According to MS-PBEl, the (10-10) Pb5CdS6 surface (space group P-3m1, no. 164) (3.6 Å thick) has a theoretical lowest direct bandgap of 1.255 eV.

At the HSE06 level, the (100) surface of Gd2S3-type Sc2O3 (space group Pnma) (8.4 Å film) shows a theoretical lowest direct bandgap of 4.410 eV. In experiments on bulk Sc2O3 (Ia-3), the band gap is 5.9 eV (single crystal).

At the mBEEF level, the (100) CsLiCdTe2 surface (space group I-4m2, no. 119) (11.5 Å thick) shows a theoretical lowest direct bandgap of 1.836 eV.

According to HSEsol, the (010) Hg3STe2 surface (space group Imm2, no. 44) (20.1 Å thick) has a theoretical lowest direct bandgap of 0.427 eV.

According to HSE06, the (010) TiWO5 surface (space group Cm, no. 8) (3.8 Å thick) has a theoretical lowest direct bandgap of 4.329 eV.

At the HSE06 level, the (11-20) Na4AgI5 surface (space group R-3m, no. 166) (8.9 Å thick) shows a theoretical lowest direct bandgap of 3.743 eV.

According to HSE06, Rb2Pd3S4 (space group Fddd, no. 70) has a theoretical lowest direct bandgap of 2.417 eV.

According to PBEsol, the (11-20) AcGaF6 surface (space group R-3m, no. 166) (7.1 Å thick) has a theoretical lowest direct bandgap of 6.131 eV.

At the SG4 level, MgCd2STe2 (space group P3m1, no. 156) shows a theoretical lowest direct bandgap of 0.482 eV.

At the r²SCAN+D3(BJ)-ATM level, the (010) GeSiO4 surface (space group Cmmm, no. 65) (6.1 Å thick) shows a theoretical lowest direct bandgap of 3.366 eV.

According to HISS, the (100) Cd5Se3Te2 surface (space group I-4m2, no. 119) (4.4 Å thick) has a theoretical lowest direct bandgap of 2.830 eV. In experiments on CdSe0.6Te0.4 (hexagonal, P63mc), the band gap is 1.55 eV (film, optical absorption).

At the LDA level, the (001) Ca2GeS4 surface (space group Fddd, no. 70) (11.3 Å thick) shows a theoretical lowest direct bandgap of 2.010 eV.

According to HSE06, the (010) AgCdInSe3 surface (space group Cm, no. 8) (8.5 Å thick) has a theoretical lowest direct bandgap of 1.966 eV.

According to HSE06, LaBS3 (space group P21/m) has a theoretical lowest direct bandgap of 2.287 eV and a hole conductivity effective mass (directional harmonic mean) of 0.502 m₀. Experiment gives LaBS3 (Pna21) a band gap of 2.9 eV (powder, diffuse reflectance).

According to HSE06, the (11-20) RbTlZn2Sb2 surface (space group P-3m1, no. 164) (9.0 Å thick) has a theoretical lowest direct bandgap of 1.111 eV.

At the HISS+SOC level, the (010) K2PbSn2Se4 surface (space group C2/m, no. 12) (8.3 Å thick) shows a theoretical lowest direct bandgap of 2.085 eV.

According to SOGGA, the (001) In2ZrCl6 surface (space group C2/m, no. 12) (17.2 Å thick) has a theoretical lowest direct bandgap of 2.716 eV.

According to HSE06, the (110) KSrRhH6 surface (space group F-43m, no. 216) (8.1 Å thick) has a theoretical lowest direct bandgap of 4.292 eV.

According to HSE06, the (010) Ga3Al2N2P3 surface (space group Cm, no. 8) (3.6 Å thick) has a theoretical lowest direct bandgap of 3.237 eV.

According to HISS, SnGeTe2 (space group Cm, no. 8) has a theoretical lowest direct bandgap of 0.401 eV.

According to HSE06+D3(BJ), a sheet of At2Br (space group C2) (1 layer) has a theoretical lowest direct bandgap of 1.888 eV and a hole conductivity effective mass (directional harmonic mean) of 1.262 m₀.

At the HSE06+D3 level, ScClI2 (space group C2/m, no. 12) shows a theoretical lowest direct bandgap of 3.299 eV.

According to PBEsol, the (010) Cd2HgSeTe2 surface (space group Cm, no. 8) (6.8 Å thick) has a theoretical lowest direct bandgap of 1.219 eV.

According to HSE06, the (100) surface of GaAl4P2As3 (space group I-4m2) (4.0 Å film) has a theoretical lowest direct bandgap of 2.736 eV.

According to HSE06, the (11-20) K4ZnSb2 surface (space group R-3m, no. 166) (11.9 Å thick) has a theoretical lowest direct bandgap of 1.165 eV.

According to HSE06, the (100) KCaAs surface (space group P4/nmm, no. 129) (5.1 Å thick) has a theoretical lowest direct bandgap of 1.301 eV.

At the HISS level, Ta2W2O11 (space group R-3m, no. 166) shows a theoretical lowest direct bandgap of 5.099 eV.

At the HSE06 level, the (101) PoGa2Se4 surface (space group I4/m, no. 87) (9.7 Å thick) shows a theoretical lowest direct bandgap of 2.259 eV.

According to HSEsol, an atomically thin sheet of NbReS4 (space group P-1, no. 2) (1 layer thick) has a theoretical lowest direct bandgap of 0.745 eV. Experimentally, NbReS4 (alloy, P-6m2) has an optical gap of 1.03 eV (1 layer, FTIR absorption onset).

At the HSE06 level, the (010) Ba6PtS5 surface (space group C2/m, no. 12) (20.1 Å thick) shows a theoretical lowest direct bandgap of 2.663 eV.

At the r²SCAN+D3(BJ) level, an atomically thin sheet of 1T-PdSe2 (1 layer thick) shows a theoretical lowest direct bandgap of 1.219 eV.

At the HSE06 level, the (010) surface of BaScAuTe3 (space group P21/m) (13.0 Å film) shows a theoretical lowest direct bandgap of 1.667 eV.